| compound | space group | method | result | measured |
|---|---|---|---|---|
| NbNS | P21/m | HSE06 | calculated least direct gap 1.08 eV | - |
| LiCdPS4 | #82 | HSE06 | calculated least direct gap 4.29 eV | - |
| Cs3LaF6 | R-3 | HSE06 | calculated least direct gap 7.76 eV | - |
| Ruddlesden-Popper SrLa2Al2O7 | - | HSE06 | calculated least direct gap 4.68 eV | - |
| Si5H4 | #74 | HSE06 | calculated least direct gap 2.02 eV | - |
| RbAgO2 | #63 | HSE06 | calculated least direct gap 3.17 eV | - |
| RbCd(CO3)F | P-6 | r2SCAN | calculated least direct gap 4.50 eV | RbCd(CO3)F (P-6c2): band gap = 5.35 eV (optical absorption edge) |
| Na2(NO2)(NO3) | #1 | HSE06 | calculated least direct gap 4.70 eV | - |
| MgBeGeSe4 | #82 | HSE06 | calculated least direct gap 3.07 eV | - |
| AgInSiTe4 | #82 | r2SCAN | calculated least direct gap 1.50 eV | - |
| indium(II) sulfide (InS) | #139 | r²SCAN+rVV10 | calculated least direct gap 1.44 eV | InS (β, orthorhombic): smallest direct gap = 2.58 eV |
| Lu3AlO6 | #148 | HSE06 | calculated least direct gap 6.31 eV | - |
| RaCO3 | Pmmn | HSE06 | calculated least direct gap 6.75 eV | - |
| CsBaSb | #194 | r2SCAN | calculated least direct gap 1.04 eV | - |
| BeAl2SiN4 | #82 | HSE06 | calculated least direct gap 4.68 eV; density 3.28 g/cm³; energy above competing phases 41 meV/atom | - |
| Na2Tl2SiSe4 | #15 | r²SCAN+rVV10 | calculated least direct gap 2.44 eV | - |
| Na2BiCuBr6 | #146 | HSE06 | calculated least direct gap 3.51 eV | - |
| YAgS2 | I41md | HSE06 | calculated least direct gap 3.25 eV | - |
| lithium magnesium borate (LiMgBO3) | #176 | r2SCAN | calculated least direct gap 6.36 eV | - |
| Cs2Ge2O3 | #166 | HSE06 | calculated least direct gap 1.88 eV | - |
| Cs3W2Br9 | P63/mmc | HSE06 | calculated least direct gap 1.81 eV | - |
| LaZnPO | #129 | HSE06 | calculated least direct gap 1.43 eV | band gap = 1.5 eV (approximate) |
| Rb2ScInO4 | Pmma | HSE06 | calculated least direct gap 4.49 eV | - |
| rock-salt ScN | Fm-3m | HSE06 | calculated least direct gap 2.00 eV | smallest direct gap = 2.1 eV (rock-salt) |